compound & space group & case & theory & remark & result & experimental value \\
\hline
Cd2Ta2O7 & Fd-3m & - & DFT (LDA) & doubtful: it includes the strain energy of another functional's geometry & heat of formation -2.56 eV atom⁻¹ & - \\
MgZn2O3 & P3m1 & P3m1 order with 17% unlike pairs & SevenNet-0+D3(BJ) (machine-learned potential) & - & heat of formation -1.90 eV atom⁻¹ & - \\
RbLaS2 & R-3m & - & WC & - & average volume per atom 29.7 Å³ per atom & volume 30.54 Å³/atom (293 K, diffraction) \\
IrMoO5 & Amm2 & +0.8% biaxial strain in the (001) plane & PET-OMat-S (machine-learned potential) & - & average volume per atom 13.6 Å³ per atom & - \\
ScGe2SbTe5 & P3m1 & -1% biaxial strain in the (0001) plane & rev-vdW-DF2 & doubtful & effective mass of electrons 0.46 m_0 & - \\
ordered FeS0.5Se0.5 & P4mm & - & MACE-MPA-0 (machine-learned potential) & doubtful: it includes the strain energy of another functional's geometry & heat of formation -0.40 eV atom⁻¹ & - \\
ordered GeS0.5Se0.5 & Pmn21 & - & PET-OMat-S (machine-learned potential) & doubtful: it includes the strain energy of another functional's geometry & heat of formation -0.23 eV atom⁻¹ & - \\
Ni7Ge2Si2 & P3m1 & - & DFT (r2SCAN) & - & average volume per atom 11.7 Å³ per atom & - \\